Simulation summary

| Formula | Symmetry | System | Theory | Remark | Volume [Å³/atom] | observed |
|---|---|---|---|---|---|---|
| monoclinic PtCo2NiB4 | Pm | (100)-plane biaxial strain: -1.5% | PET-OMat-S (machine-learned potential) | - | 8.5 | - |
| cubic Laves phase LaNi2 | - | - | MACE-MPA-0 (machine-learned potential) | - | 16.6 | volume = 15.86 Å³/atom (diffraction) |
| tetragonal carbon dioxide (CO2) | P4_2/mnm | - | LDA | - | 8.1 | CO2 (Pa-3): volume = 14.82 Å³/atom (150 K, diffraction) |
| rhombohedral Nd5Cr2C6 | R-3m | - | PBE | - | 16.7 | - |
| PbBi2Te4 | I-4m2 | at 3 GPa | LDA | - | 32.4 | - |
| tetragonal ordered Sn0.5Ge0.5O2 | I4_1md | (001)-plane biaxial strain: +1.5% | revPBE+D3 | - | 11.6 | - |
| LuCuS2 | P3m1 | - | PET-OMAD-S (machine-learned potential) | - | 18.7 | LuCuS2 (Pnma): volume = 20.06 Å³/atom (diffraction) |
| tetragonal Ba2RuPbO6 | P4/mmm | - | vdW-DF-C09 | - | 14.8 | - |
| hexagonal Ag2P | P6/mmm | - | r²SCAN | - | 17.5 | - |
| cubic SnSrTi2O6 | Fm-3m | - | PBEsol | - | 11.8 | - |
| orthorhombic boron nitride (BN) | Fmm2 | - | r2SCAN+rVV10 | - | 8.9 | BN (F-43m): volume = 5.91 Å³/atom (diffraction) |
| hexagonal LiCu2 | P6/mmm | - | PBE+D3(BJ) | - | 12.1 | - |
| aluminum nitride (AlN) | - | - | LDA | - | 10.3 | volume = 10.43 Å³/atom (diffraction) |
| Mn2SeTe | P-4m2 | - | PBEsol | not the ground state | 27.2 | - |
| Pd2Ni2SiGe3 | Pm | +1.5% biaxial strain in the (001) plane | PBEsol | - | 14.4 | - |
| PbCdSSe | P-6m2 | at 3 GPa | PBE+D3(BJ) | - | 29.3 | - |